First-principles data

GeSSe, neutral Se-on-S antisite in a sheet, 48-atom cell; HSE06@PBE (remark: doubtful); conduction band minimum below the vacuum level: 5.77 eV
Na3Cl2I(10-10) (P-3m1), 11.0 Å slab; DFT (PBEsol); conduction band minimum below the vacuum level: 2.60 eV
rock-salt MgS (Fm-3m), (110) surface, 14.6 Å film; PBEsol+D3(BJ); conduction band minimum below the vacuum level: 3.09 eV
ZnGeN2(11-20) (P3m1), 9.6 Å slab; hybrid DFT (HSE06); conduction band minimum below the vacuum level: 4.77 eV
Na5LiC6(010) (Imm2), 18.2 Å slab; r²SCAN+D3(BJ)-ATM; conduction band minimum below the vacuum level: 1.30 eV
Al2NP(11-20) (P3m1), 8.7 Å slab; DFT (r2SCAN); conduction band minimum below the vacuum level: 3.74 eV
ordered YSc0.5In0.5N2(100) (I-4m2), 4.8 Å slab; DFT (PBE); conduction band minimum below the vacuum level: 2.43 eV
rutile TiO2(001) (P4_2/mnm), 7.4 Å slab; DFT (PBEsol); conduction band minimum below the vacuum level: 4.12 eV; vs experimental value: TiO2 (rutile, P42/mnm): electron affinity = 3.9 eV (approximate)
Pt3SSe5, substitutional N impurity at the S site (N_S) in a sheet, 1 out of 4; DFT (LDA) (remark: doubtful); conduction band minimum below the vacuum level: 5.17 eV
Sb4SeTe5 (C2/m), (010) surface, 8.5 Å film; DFT (r2SCAN); conduction band minimum below the vacuum level: 4.13 eV
WMoS2Se2 (Pm), sheet, 2 layers; r²SCAN+rVV10 (remark: doubtful); conduction band minimum below the vacuum level: 5.09 eV
2H-Ge(10-10), d_slab = 13.8 Å, hydrogen termination; DFT (PBEsol); conduction band minimum below the vacuum level: 3.74 eV
diamond cubic Si(001) (Fd-3m), d_slab = 9.5 Å, hydrogen termination; DFT (PBE); conduction band minimum below the vacuum level: 3.79 eV
cubic AlAs(110), 8.1 Å slab; DFT (PBEsol); conduction band minimum below the vacuum level: 4.35 eV; vs experimental value: AlAs (F-43m): electron affinity = 3.56 eV
β-CsCl(001), 6.9 Å slab; DFT (PBEsol); conduction band minimum below the vacuum level: 1.06 eV
orthorhombic GeS (Pnma), 2D form, layer count 1; DFT (LDA); conduction band minimum below the vacuum level: 3.63 eV; vs experimental value: GeS (Pnma): electron affinity = 4.11 eV (photoemission ionisation energy minus band gap)
Pb6S5Se (P-3m1), (10-10) surface, 10.9 Å film; hybrid DFT (HSE06); conduction band minimum below the vacuum level: 3.85 eV
hexagonal Gd2O3(0001) (P-3m1), 5.8 Å slab; DFT (LDA); conduction band minimum below the vacuum level: 3.35 eV; vs experimental value: Gd2O3 (Ia-3): electron affinity = 2.5 eV
rock-salt GeTe(100), 6.0 Å slab; PBE+rVV10L; conduction band minimum below the vacuum level: 3.39 eV; vs experimental value: GeTe (R3m): electron affinity = 4.2 eV (2e+20 carriers per cm³, from Al-Al2O3-GeTe junction, tunnelling)
GeSi2N4 (P21/m), (010) surface, 7.4 Å film; DFT (LDA); conduction band minimum below the vacuum level: 5.03 eV
rutile SnO2(100), 7.2 Å slab; HSE06@PBE; conduction band minimum below the vacuum level: 6.21 eV; vs experimental value: SnO2 (P42/mnm): electron affinity = 4.8 eV
Sb4S3Te3 (Cm), sheet, 3 layers; revPBE+D3 (remark: doubtful); conduction band minimum below the vacuum level: 5.42 eV
Tl2O (R-3m), 2D form, 4-layer-thick film; r²SCAN+rVV10; conduction band minimum below the vacuum level: 3.82 eV
ordered Sn0.5Ge0.5O2(010) (P2_1/c), 4.9 Å slab; HSE06@PBE; conduction band minimum below the vacuum level: 6.07 eV